{"compound": "MnBi2Te4", "space_group": "R-3m", "system": "+3% uniaxial strain along [11-20]", "method": "PET-OMat-S+D3(BJ) (machine-learned potential)", "remark": "not the ground state", "cell volume per atom [Å³ per atom]": 30.9, "measured": "unstrained MnBi2Te4 (R-3m): volume 31.69 Å³/atom (diffraction)"}